Simulation summary

According to SevenNet-0 (machine-learned potential), InCu₂Sn₄ (space group R-3m) has a mean atomic volume of 23.8 Å^3/atom.

According to Stillinger-Weber (force field), Hg2Zn4TeSSe4 (space group C2) has a mean atomic volume of 24.9 Å^3/atom.

At the r2SCAN+SOC level, KZrF₅ (space group Immm) (-1% biaxial strain in the (001) plane) shows a mean atomic volume of 19.8 Å^3/atom. Measurements on unstrained KZrF5 (P-1) find a volume of 13.64 Å³/atom (293 K, diffraction).

At the optPBE-vdW level, KRbLi₂Te₂ (space group P4mm) shows a mean atomic volume of 31.6 Å^3/atom.

At the LDA level, ZnSnP₂ (space group P-4m2) (at 4 GPa) shows a mean atomic volume of 20.6 Å^3/atom.

According to LDA, CdSnS₃ (space group R-3) has a mean atomic volume of 21.4 Å^3/atom.

According to OFR2, La₃CoSn (space group Pm-3m) (-0.8% biaxial strain in the (111) plane) has a mean atomic volume of 28.3 Å^3/atom.

According to LDA, LiMgBO₃ (space group P-1) has a mean atomic volume of 9.2 Å^3/atom.